When BiAsSe4 (Cm) is calculated with PET-OMat-S (machine-learned potential) (remark: without LO-TO splitting), the ω_max(Γ) is 219 cm-1.

When wurtzite GaAs is calculated with HSE06@PBE, the calculated electronic band gap is 1.2 eV. Experiment gives GaAs (phase not stated) a band gap of 1.43 eV (low-temperature grown).

When GaInO3 (R3c) (-3% biaxial strain in the (11-20) plane) is calculated with PET-MAD-S 1.6+D3(BJ) (machine-learned potential), the volume is 10 A^3/atom. In the lab, unstrained GaInO3 (P63/mmc) shows a volume of 11.42 Å³/atom (diffraction).

When Ti3ZrO8 (P-4m2) (-3% uniaxial strain along [001]) is calculated with rigid-ion Morse (force field), the strain energy per atom is 6.394 meV/atom and the stress along the uniaxial loading direction (positive for tension) is -5.675 GPa.

We ran rev-vdW-DF2 on MoHfAg2F12 (Cmmm) (-2% uniaxial strain along [010]) and found that its cell length a is 7.254 Å, its lattice constant b is 7.125 Å, its lattice constant c is 9.547 Å, its density ρ is 4.833 g/cm3, its mean nearest-neighbour (NN) spacing is 1.974 Å and its min. Ag–1NN distance is 2.277 Å.

When a sheet of SnS2 (+3% biaxial strain in its plane) is calculated with DFT (PBEsol), the mean nearest-neighbour (NN) spacing is 2.599 Å, the thickness excluding van der Waals radii is 2.870 Å, the min. Sn–1NN distance is 2.599 Å and the longest Sn bond length in the first coordination shell is 2.599 Å.

When YInGa4Al2N8 (Pm) (-1.2% uniaxial strain along [100]) is calculated with DFT (PBEsol), the volume is 12 A^3/atom.

When Ga4N3As (P3m1) (-3% uniaxial strain along [1-100]) is calculated with DFT-LDA, the cell length a is 3.238 Å, the lattice constant c is 11.38 Å, the density ρ is 6.246 g/cm3, the mean nearest-neighbour (NN) spacing is 1.991 Å, the min. As–1NN distance is 2.310 Å and the longest As bond length in the first coordination shell is 2.462 Å.